DFT results

- 2H-WSe2 (P63/mmc), at 3 GPa: PET-OMAD-S+D3(BJ) (machine-learned potential) atomic volume 18 Å3/atom; vs experimental value: WSe2 (P63/mmc) at ambient pressure: volume = 20.26 Å³/atom (diffraction)
- willemite-II Si3N4, uniaxial strain ε = -1.2% along [111]: PBE strain energy 2.256 meV per atom, σ_uniaxial (tensile > 0) -6.040 GPa